DFT results

r2SCAN+rVV10 predicts that PaNb3O10 in P6mm, #183 has a shear modulus of 74 GPa and a Young's modulus of elasticity of 193 GPa. r2SCAN+U gives FeSbO4 in Pbcn a shear modulus of 89 GPa and a Young's modulus of elasticity of 230 GPa. r2SCAN gives La3AuIn2Se8 in I-42d, #122 a shear modulus of 17 GPa and a Young's modulus of elasticity of 46 GPa. LDA gives Al3B4 in R-3m, #166 a shear modulus of 102 GPa and a Young's modulus of elasticity of 254 GPa. r2SCAN predicts that Ag2Be6ScAlO10 in P-3m1, #164 has a shear modulus of 72 GPa and a Young's modulus of elasticity of 192 GPa. r2SCAN gives AgBS2 in I-42d, #122 a shear modulus of 27 GPa and a Young's modulus of elasticity of 73 GPa. r2SCAN predicts that Pb2TeS in Pmn2_1, #31 has a shear modulus of 19 GPa and a Young's modulus of elasticity of 49 GPa. r2SCAN gives beta-Y2Si2O7 a shear modulus of 62.4 GPa and a Young's modulus of elasticity of 164 GPa. As measured, it has a shear modulus of 65 GPa and a Young's modulus of 188 GPa (beta (type C), ceramic, 300 K, nanoindentation).